Simulation summary

CrGeTe₃, 2D form
functional: GGA-PBE
maximum spin magnetic moment on a single atom: 2.981 μ_B

CaH₁₂I₂O₆ (P321)
functional: DFT-LDA
remark: doubtful
mh* (harmonic average over directions): 1.020 m₀

MgCdSiGeO6 (R3)
functional: revPBE
calculated electronic band gap: 2.89 eV

Ba4Ta2O9 (P63/m), +2.4% biaxial strain in the (0001) plane
functional: HSEsol
calculated smallest direct gap: 5.621 eV

LiGaO2 (Pna21)
functional: GGA-PBEsol
cell volume per atom: 10.8 Å³ per atom
lab value: volume = 10.75 Å³/atom (diffraction)

SiSn (I-4m2)
functional: optB88-vdW
ΔEf: 0.39 eV per atom

Ge₄SSe₂Te (Cm)
functional: r2SCAN+rVV10
mass per unit volume: 5.194 g/cc
average distance from each atom to its closest neighbor: 2.526 Å
a-axis length: 9.164 Å
b: 7.682 Å
c: 11.94 Å
β angle of the conventional unit cell: 112.3 deg

Co₂GaNNi (P4/mmm)
functional: PET-OMat-S (machine-learned potential)
elastic stiffness c44: 40.80 GPa

WFe (Cmmm), -2.4% biaxial strain in the (001) plane
functional: EAM (force field)
energy relative to the unstrained structure: 27.12 meV/atom
direction-averaged in-plane stress σip (positive for tension): -13.48 GPa

4H-CSi
functional: r²SCAN
ΔE (vs. P3m1 phase): 0.03 meV/atom

Al₂GaLuO₆ (R3)
functional: GGA-PBE
calculated smallest direct gap: 3.887 eV

Cu₂K₃O₂Rb₃ (P4̄m2)
functional: AM05
elastic stiffness c33: 41.54 GPa
elastic stiffness c44: 9.97 GPa

1T-PtSe2 (P-3m1), at 2 GPa
functional: LDA (VWN)
calculated electronic band gap: 0.00 eV
lab value: PtSe2 (1T, P-3m1): band gap = 0.62 eV (film, bilayer, scanning tunneling spectroscopy)

fcc Co
functional: GGA-PBE
mass per unit volume: 9.012 g/cc
average distance from each atom to its closest neighbor: 2.486 Å
a-axis length: 3.515 Å
average distance from the Co site to its 12 nearest neighbors: 2.486 Å
lab value: density = 8.8 g/cm³ (fcc, 298 K), a = 3.544 Å (β, fcc, 298 K)

Li2GaAlO4 (C2/m), +2% biaxial strain in the (001) plane
functional: GLLB-SC
average electron effective mass: 0.51 m₀

SeTeZn₂ (P3m1)
functional: GGA-PBE
lowest zone-centre optic mode frequency (negative when imaginary): 44.25 cm⁻¹